First-principles data

Within GGA-PBE, rutile germanium oxide (uniaxially strained by -4.5% along [001]) (remark: doubtful) is found to have a mean distance to the nearest neighbour of 1.852 Å and a shortest distance from Ge to its first shell of neighbours of 1.852 Å. Re3Mn3In2C2 (space group Pmmm) was studied in GGA-PBE (remark: not the ground state; doubtful: it includes the strain energy of another functional's geometry), where its energy of formation equals 0.22 eV per atom. Within GGA-PBE, rock-salt indium(III) nitride is found to have a volume of 13.4 Å³ per atom. In the lab, InN (P63mc) shows a volume of 15.39 Å³/atom (diffraction). Within GGA-PBEsol, Au3 Cs1 Se2 (space group P-3m1, no. 164) (-1.5% isotropic strain within the (10-10) plane) is found to have an energy relative to the unstrained cell of 0.630 meV/atom and a mean in-plane stress, positive in tension of -0.237 GPa. LuBiAl2O6 (space group Fm-3m) (at 3 GPa) was studied in GGA-PBEsol, where its volume equals 10.0 Å³ per atom. Pt3 S2 Se4 (space group Cm, no. 8) was studied in DFT-LDA (remark: doubtful: it includes the strain energy of another functional's geometry), where its energy of formation equals -0.45 eV per atom. Mg1 O2 Zn1 (space group P3m1, no. 156) (uniaxially strained by -1% along [0001]) was studied in SevenNet-l3i5 (machine-learned potential), where its energy relative to the unstrained cell equals 0.417 meV/atom and its uniaxial stress, positive in tension equals -1.064 GPa. Within GGA-PBE, ilmenite-type zinc metagermanate is found to have a lattice constant a of 5.045 Å, a lattice constant c of 14.08 Å, a density of 5.970 g/cm³, a mean distance to the nearest neighbour of 1.926 Å, a shortest distance from O to its first shell of neighbours of 1.902 Å and a longest distance from O to its first shell of neighbours of 2.020 Å. Measurements on it find a = 4.957, c = 13.86 Å (ilmenite type, high-pressure phase). Within GGA-PBE, Y2O3 (space group Pccn) (remark: doubtful: it includes the strain energy of another functional's geometry) is found to have an energy relative to the P42/mcm structure of -164.5 meV/atom. Within PET-OMat-S (machine-learned potential), CsCl-type LiPb is found to have a longitudinal speed of sound in a polycrystal of 2.728 km/s, a transverse speed of sound in a polycrystal of 1.545 km/s and an elastic Debye temperature of 180.7 K. WRe7 (space group Pmmm) (-1.5% uniaxial strain along [100]) was studied in GGA-PBEsol, where its longest distance from W to its first shell of neighbours equals 2.790 Å and its mean transverse strain equals 0.454 %. Within GGA-PBEsol, B1 In1 Sb2 (space group P3m1, no. 156) is found to have a volume of 25.3 Å³ per atom. Within GGA-PBE, CuAu-I-type PdMn (remark: not the ground state; without LO-TO splitting) is found to have a top optical phonon of 208 cm⁻¹. Ag3 Au2 Eu1 (space group Cmmm, no. 65) was studied in GGA-PBEsol, where its net moment equals 1.18 μB per atom. In8 S1 Se7 (space group P3m1, no. 156) (+1.5% shear deformation between [11-20] and [0001]) was studied in MACE-MPA-0+D3(BJ) (machine-learned potential), where its energy relative to the unstrained cell equals 0.199 meV/atom and its shear stress equals 0.145 GPa. Al1 B1 N2 (space group P-4m2, no. 115) (-1% isotropic strain within the (100) plane) was studied in PBEsol+D3 (remark: doubtful), where its hole mass (harmonic mean over directions) equals 0.740 m_e. Within r²SCAN+D3(BJ), AsCl3 (arsenous chloride) (space group P212121, no. 19) (uniaxially strained by -3% along [001]) is found to have an energy relative to the unstrained cell of 1.704 meV/atom and a uniaxial stress, positive in tension of -0.570 GPa. Within r2SCAN meta-GGA, S3 Se1 Sn2 (space group Ima2, no. 46) (+0.5% isotropic strain within the (001) plane) is found to have a computed smallest direct gap of 1.072 eV. Within GGA-PBEsol, N2 O1 Ti2 Zr1 (space group I4mm, no. 107) is found to have a density of states within about 0.2 eV of the Fermi level of 0.517 states/eV per atom. KAgO (space group I4/mmm) (+1.5% shear strain between [110] and [001]) was studied in HSE06@PBE, where its computed band gap equals 2.97 eV. Within SevenNet-0+D3(BJ) (machine-learned potential), Y2ScGaN4 (space group R-3m) (-4.5% uniaxial strain along [1-100], other dimensions held) is found to have an energy relative to the unstrained cell of 23.95 meV/atom and a uniaxial stress, positive in tension of -14.27 GPa. Within RPBE, Ni1 Rb2 Te2 (space group Immm, no. 71) (uniaxially strained by -1% along [010]) is found to have a computed smallest direct gap of 0.668 eV. Within GGA-PBE, Ga1 O6 Ta1 Ti1 (space group P42nm, no. 102) (5 GPa) is found to have a volume of 10.8 Å³ per atom. As1 Bi1 Pd2 (space group P-6m2, no. 187) (same cell size and shape as Pd2BiSb) was studied in GGA-PBE, where its density of states at the Fermi level equals 0.569 states/eV per atom and its mean Fermi velocity equals 6.731 10⁵ m/s. cubic BaTiO3 (space group Pm-3m) was studied in PBE0, where its computed band gap equals 3.98 eV. When BaTiO3 (Pm-3m) is measured, the band gap is 3.41 eV (thermal gap from high-temperature equilibrium conductivity (above 600 C), conductivity minimum vs PO2). O9 Te1 W2 (space group Imma, no. 74) (Imma ordered phase, 44% dissimilar pairs) was studied in GGA-PBE, where its volume equals 15.1 Å³ per atom. Ag1 Cs1 O1 (space group I4/mmm, no. 139) (+2% isotropic strain within the (001) plane) was studied in PET-MAD-S 1.6 (machine-learned potential), where its volume equals 27.9 Å³ per atom. When unstrained Ag1 Cs1 O1 (I4/mmm) is measured, the volume is 26.96 Å³/atom (diffraction). MnFePtNi9 (space group P4mm) was studied in r2SCAN meta-GGA, where its net moment equals 1.10 μB per atom. zinc-blende InP (space group F-43m) was studied in SevenNet-l3i5 (machine-learned potential), where its shear modulus (Hill average) equals 37.65 GPa, its Young's modulus (Hill average) equals 94.57 GPa, its elastic constant C11 equals 106.6 GPa, its elastic constant C12 equals 43.52 GPa, its elastic constant C44 equals 42.39 GPa and its Poisson's ratio (Hill average) equals 0.256. Experimentally, InP (F-43m) has a shear modulus of 34 GPa, a Young's modulus of 89 GPa, a C11 of 102.2 GPa (zinc blende, 300 K), a C12 of 57.6 GPa (cubic ZnS structure), a C44 of 45.6 GPa and a Poisson's ratio of 0.36. Within GGA-PBE, Mn1 Ni1 P1 (space group P-62m, no. 189) (remark: doubtful: it includes the strain energy of another functional's geometry) is found to have an energy of formation of -0.56 eV per atom. Within rigid-ion Morse (force field), Ba1 Ge2 O6 Sr1 (space group P4/mmm, no. 123) (remark: without LO-TO splitting) is found to have a top optical phonon of 724 cm⁻¹. Within PET-OMAD-S+D3(BJ) (machine-learned potential), Mo2 S3 Se5 W2 (space group P3m1, no. 156) (6 GPa) is found to have a volume of 16.7 Å³ per atom.